First-principles data

orthorhombic AuRbS in Pmma / hybrid DFT (HSE06) / calculated energy gap: 2.26 eV
EuAgAs in P63/mmc / DFT (r2SCAN) / average volume per atom: 23.7 A^3/atom [measured: volume = 23.86 Å³/atom (diffraction)]
tetragonal La2Sb4Zn in I-4m2 / DFT (r2SCAN) / bulk modulus B0: 59 GPa
tetragonal AcCsNb2O7 in P4/mmm / hybrid DFT (HSE06) / average volume per atom: 16.0 A^3/atom
orthorhombic ClHgLiO in Pmma / DFT (PBE) / average volume per atom: 19.0 A^3/atom
tetragonal Br9N2Rb3 in P4/mmm / hybrid DFT (HSE06) / calculated energy gap: 2.59 eV
Ca4TiN4 in P-1, no spin / DFT (PBE) / E_f: -1.07 eV per atom
orthorhombic BiBr3 in Pnma / r²SCAN+D4 / crystal density: 5.75 g/cm3 / signed distance to the hull of all other phases (positive above): 45 meV/atom [measured: BiBr3 (P21/c): density = 5.6 g/cm³]
NaLiTe in P63mc / DD-RSH-CAM with spin-orbit coupling / calculated energy gap: 3.50 eV
orthorhombic LuPd2Th in Amm2 / DFT (PBEsol) / E_f: -0.83 eV per atom
zircon-type O4PSc in I41/amd / PBEsol, fully quasi-harmonic / direction-averaged CLTE (PBEsol, full QHA, T = 300 K): 5.6 ppm/°C [measured: linear thermal expansion coefficient = 5.5 10⁻⁶/K (zircon, 293 to 1473 K, average over axes, high-temperature XRD)]
orthorhombic O5STi in Pnma / hybrid DFT (HSE06) / net magnetization: 0.00 μ_B/atom